DFT results

## ScInN2 (space group R-3m), at 10 GPa
DFT-r2SCAN results
lattice parameter a: 3.218 Å
lattice parameter c: 15.43 Å
D_calc: 6.758 g cm⁻³
mean NN distance: 2.244 Å
shortest In nearest-neighbour distance: 2.293 Å
maximum distance from In to its first-shell neighbors: 2.293 Å

## MgCd3S2Se2 (space group R3m), at 4.5 GPa
DFT-r2SCAN results
lattice parameter a: 4.105 Å
lattice parameter c: 40.47 Å
D_calc: 4.922 g cm⁻³
mean NN distance: 2.503 Å
shortest S nearest-neighbour distance: 2.452 Å
maximum distance from S to its first-shell neighbors: 2.503 Å

## Cs3PS3 (space group R3m), +1.5% uniaxial deformation along [1-100]
DFT-r2SCAN results
lattice parameter a: 11.01 Å
lattice parameter c: 6.998 Å
D_calc: 3.600 g cm⁻³
mean NN distance: 2.700 Å
shortest Cs nearest-neighbour distance: 3.461 Å
maximum distance from Cs to its first-shell neighbors: 4.455 Å

## MgY2F8 (space group C2/m), +1.5% uniaxial strain along [010]
DFT-r2SCAN results
lattice parameter a: 9.403 Å
unit-cell parameter b: 7.120 Å
lattice parameter c: 4.529 Å
D_calc: 4.105 g cm⁻³
mean NN distance: 2.046 Å
shortest Mg nearest-neighbour distance: 1.893 Å

## CN (space group Pnnm), -1.5% biaxial strain in the (010) plane
DFT-HSE06 results
lattice parameter a: 3.853 Å
unit-cell parameter b: 5.306 Å
lattice parameter c: 2.321 Å
D_calc: 3.641 g cm⁻³
mean NN distance: 1.408 Å
shortest C nearest-neighbour distance: 1.408 Å
experiment: CN (Pnnm): a = 3.935 Å (single crystal, synchrotron single-crystal XRD, on the paper's own axes)

## Li3NbO4 (space group I4/mmm)
DFT-r2SCAN results
lattice parameter a: 4.106 Å
lattice parameter c: 8.421 Å
D_calc: 4.157 g cm⁻³
mean NN distance: 2.002 Å
shortest O nearest-neighbour distance: 1.911 Å
maximum distance from O to its first-shell neighbors: 2.300 Å

## Hf4TaW3Si4 (space group I-42m)
DFT-PBEsol results
lattice parameter a: 5.295 Å
lattice parameter c: 14.34 Å
D_calc: 12.88 g cm⁻³
mean NN distance: 2.669 Å
shortest Hf nearest-neighbour distance: 2.715 Å
maximum distance from Hf to its first-shell neighbors: 2.742 Å

## NOF (space group P212121)
rVV10 results
lattice parameter a: 3.854 Å
unit-cell parameter b: 3.987 Å
lattice parameter c: 10.55 Å
D_calc: 2.007 g cm⁻³
mean NN distance: 1.357 Å
shortest F nearest-neighbour distance: 1.847 Å
experiment: NOF (solid): density 1.719 g/cm³

## Pd3AgCu2 (space group P-3m1)
DFT-r2SCAN results
lattice parameter a: 2.751 Å
lattice parameter c: 13.04 Å
D_calc: 10.76 g cm⁻³
mean NN distance: 2.634 Å

## Nb3Mo2 (space group Fmmm)
DFT-r2SCAN results
lattice parameter a: 4.560 Å
unit-cell parameter b: 4.573 Å
lattice parameter c: 16.24 Å
D_calc: 9.231 g cm⁻³
mean NN distance: 2.769 Å
average distance from Mo to its 8 nearest neighbors: 2.783 Å

## La2InTe (space group Cmcm)
DFT-r2SCAN results
lattice parameter a: 4.740 Å
unit-cell parameter b: 25.10 Å
lattice parameter c: 4.552 Å
D_calc: 6.380 g cm⁻³
mean NN distance: 3.173 Å

## Mg2TeO5 (space group Cmcm)
DFT-HSE06 results
lattice parameter a: 3.856 Å
unit-cell parameter b: 10.18 Å
lattice parameter c: 9.898 Å
D_calc: 4.382 g cm⁻³
mean NN distance: 1.920 Å
average distance from Te to its 6 nearest neighbors: 1.918 Å

## InAl3N4 (space group P3m1), +0.8% biaxial strain in the (0001) plane
DFT-r2SCAN results
lattice parameter a: 3.229 Å
lattice parameter c: 10.42 Å
D_calc: 4.445 g cm⁻³
mean NN distance: 1.912 Å
shortest In nearest-neighbour distance: 2.072 Å
maximum distance from In to its first-shell neighbors: 2.199 Å

## NaO (space group P63/mmc), at 3 gigapascals
DFT-r2SCAN results
lattice parameter a: 3.635 Å
lattice parameter c: 8.086 Å
D_calc: 2.799 g cm⁻³
mean NN distance: 1.942 Å
shortest O nearest-neighbour distance: 1.545 Å
maximum distance from O to its first-shell neighbors: 1.545 Å
experiment: NaO (P-62m) at ambient pressure: density 2.61 g/cm³

## FePd2Cu (space group P4/mmm), +0.75% uniaxial deformation along [001]
DFT-r2SCAN results
lattice parameter a: 2.756 Å
lattice parameter c: 7.123 Å
D_calc: 10.20 g cm⁻³
mean NN distance: 2.638 Å
shortest Cu nearest-neighbour distance: 2.636 Å
maximum distance from Cu to its first-shell neighbors: 2.756 Å

## rock-salt ZnO
r2SCAN+D3(BJ) results
lattice parameter a: 4.251 Å
D_calc: 7.034 g cm⁻³
mean NN distance: 2.126 Å
average distance from Zn to its 6 nearest neighbors: 2.126 Å
experiment: a = 4.28 Å (powder, energy-dispersive synchrotron X-ray diffraction), density 6.91 g/cm³ (rock salt)

## Cs2Na2HfTe4 (space group C222)
DFT-r2SCAN results
lattice parameter a: 7.272 Å
unit-cell parameter b: 15.30 Å
lattice parameter c: 7.197 Å
D_calc: 4.150 g cm⁻³
mean NN distance: 3.097 Å

## chalcopyrite AgGaTe2
DFT-HSE06 results
lattice parameter a: 6.380 Å
lattice parameter c: 12.14 Å
D_calc: 5.817 g cm⁻³
mean NN distance: 2.682 Å
shortest Ag nearest-neighbour distance: 2.799 Å
maximum distance from Ag to its first-shell neighbors: 2.799 Å
experiment: a = 6.301, c = 11.96 Å (chalcopyrite, 298 K), density 6.05 g/cm³ (chalcopyrite, X-ray)

## CoPdNi4 (space group P3m1), +2.4% uniaxial strain along [11-20]
DFT-r2SCAN results
lattice parameter a: 2.537 Å
lattice parameter c: 12.23 Å
D_calc: 9.594 g cm⁻³
mean NN distance: 2.456 Å
shortest Pd nearest-neighbour distance: 2.537 Å
maximum distance from Pd to its first-shell neighbors: 2.654 Å

## perovskite BiInO3 (space group Pna21)
DFT-r2SCAN results
lattice parameter a: 5.965 Å
unit-cell parameter b: 5.625 Å
lattice parameter c: 8.434 Å
D_calc: 8.727 g cm⁻³
mean NN distance: 2.157 Å
experiment: a = 5.955, b = 5.602, c = 8.386 Å (diffraction, on the paper's own axes)

## Ca5B3O9F (space group Cm), +0.75% uniaxial deformation along [010]
DFT-r2SCAN results
lattice parameter a: 8.103 Å
unit-cell parameter b: 16.16 Å
lattice parameter c: 3.528 Å
D_calc: 2.896 g cm⁻³
mean NN distance: 1.688 Å
shortest F nearest-neighbour distance: 2.357 Å
experiment: Ca5B3O9F (Cm): a = 8.129, b = 16.051, c = 3.539 Å (diffraction structure determination, on the paper's own axes)

## Ru2CuPtO8 (space group Immm)
DFT-r2SCAN results
lattice parameter a: 6.231 Å
unit-cell parameter b: 6.273 Å
lattice parameter c: 6.384 Å
D_calc: 7.835 g cm⁻³
mean NN distance: 1.919 Å
shortest O nearest-neighbour distance: 1.870 Å

## Sb2S3 (space group P21/c), biaxially strained by +1.6% in the (010) plane
r2SCAN+D3(BJ) results
lattice parameter a: 4.320 Å
unit-cell parameter b: 9.737 Å
lattice parameter c: 13.37 Å
D_calc: 4.228 g cm⁻³
mean NN distance: 2.468 Å
shortest Sb nearest-neighbour distance: 2.438 Å
experiment: unstrained Sb2S3 (orthorhombic, Pnma): density 4.64 g/cm³

## LaYTl2Te3S (space group Pm)
DFT-r2SCAN results
lattice parameter a: 7.726 Å
unit-cell parameter b: 4.436 Å
lattice parameter c: 8.486 Å
D_calc: 6.255 g cm⁻³
mean NN distance: 3.061 Å
lattice parameter β (conventional cell): 106.3 °

## Nb4Co4Ga2BiSb (space group I-4)
DFT-HSE06 results
lattice parameter a: 5.817 Å
lattice parameter c: 11.60 Å
D_calc: 9.117 g cm⁻³
mean NN distance: 2.457 Å

## LaPdMnGe2 (space group I-4m2), biaxially strained by +2% in the (110) plane
DFT-r2SCAN results
lattice parameter a: 4.292 Å
lattice parameter c: 10.88 Å
D_calc: 7.390 g cm⁻³
mean NN distance: 2.712 Å
shortest Mn nearest-neighbour distance: 2.578 Å
maximum distance from Mn to its first-shell neighbors: 2.578 Å

## RhPt2Sn (space group P4/mmm)
DFT-r2SCAN results
lattice parameter a: 3.950 Å
lattice parameter c: 4.061 Å
D_calc: 16.03 g cm⁻³
mean NN distance: 2.793 Å

## ordered In0.2Ga0.8P (space group R3m), +2% uniaxial deformation along [0001]
DFT-r2SCAN results
lattice parameter a: 3.902 Å
lattice parameter c: 49.11 Å
D_calc: 4.220 g cm⁻³
mean NN distance: 2.396 Å
shortest Ga nearest-neighbour distance: 2.375 Å
maximum distance from Ga to its first-shell neighbors: 2.391 Å

## Hg3STe2 (space group C2)
DFT-r2SCAN results
lattice parameter a: 7.854 Å
unit-cell parameter b: 4.673 Å
lattice parameter c: 10.09 Å
D_calc: 7.976 g cm⁻³
mean NN distance: 2.538 Å
lattice parameter β (conventional cell): 92.18 °

## AgInSiSe4 (space group I-4)
DFT-r2SCAN results
lattice parameter a: 5.811 Å
lattice parameter c: 10.80 Å
D_calc: 5.159 g cm⁻³
mean NN distance: 2.392 Å

## AgGaP2S6 (space group C2)
r2SCAN+D3(BJ) results
lattice parameter a: 6.036 Å
unit-cell parameter b: 10.46 Å
lattice parameter c: 6.759 Å
D_calc: 3.511 g cm⁻³
mean NN distance: 2.148 Å
lattice parameter β (conventional cell): 106.8 °

## white tin (Sn)
DFT-PBEsol results
remark: doubtful: the k-mesh, or the interpolation on it, may be too coarse
lattice parameter a: 5.807 Å
lattice parameter c: 3.192 Å
experiment: a = 5.83, c = 3.18 Å (tetragonal, 298 K)